Calculated properties

NaSc(SeO3)2 (Pnma); r2SCAN+D3; cell volume per atom 14.0 Å^3/atom; vs observed: volume = 14.24 Å³/atom (298 K, diffraction)
Sr3Cr2O8 (R-3m); PBE+D3; cell volume per atom 13.9 Å^3/atom; vs observed: volume = 13.89 Å³/atom (diffraction)
GaSb (gallium antimonide); revPBE+D3; cell volume per atom 28.4 Å^3/atom
cubic FeV2O4; vdW-DF-cx; cell volume per atom 10.3 Å^3/atom; vs observed: volume = 10.79 Å³/atom (diffraction)
CsSnI3 (cesium tin iodide) (Pnma); MS2 (remark: it relaxed far from the starting structure); cell volume per atom 47.5 Å^3/atom; vs observed: volume = 43.59 Å³/atom (300 K, diffraction)
intermetallic Zr2Ga (I4/mcm); LDA; cell volume per atom 19.2 Å^3/atom; vs observed: volume = 20.39 Å³/atom (diffraction)
C40 CrSi2 (P6222); HSE06; cell volume per atom 11.4 Å^3/atom; vs observed: volume = 12.02 Å³/atom (diffraction)
Tl2CeP2S7 (P21/c); vdW-DF3-opt2; cell volume per atom 24.8 Å^3/atom; vs observed: volume = 25.06 Å³/atom (175 K, diffraction)
MgB4 (magnesium boride) (Pnma); HSE06; cell volume per atom 8.8 Å^3/atom; vs observed: volume = 9.04 Å³/atom (diffraction)
Heusler Fe2MnSi; BEEF-vdW; cell volume per atom 11.0 Å^3/atom; vs observed: volume = 10.92 Å³/atom (diffraction)
Th2S3 (thorium sulfide) (Pnma); PET-OMATPES (a learned potential that was trained on r2SCAN), at its own relaxed structure and not DFT's; cell volume per atom 23.5 Å^3/atom; vs observed: volume = 23.61 Å³/atom (diffraction)
CsCl-type RuAl; RPBE; cell volume per atom 13.8 Å^3/atom; vs observed: volume = 13.39 Å³/atom (diffraction)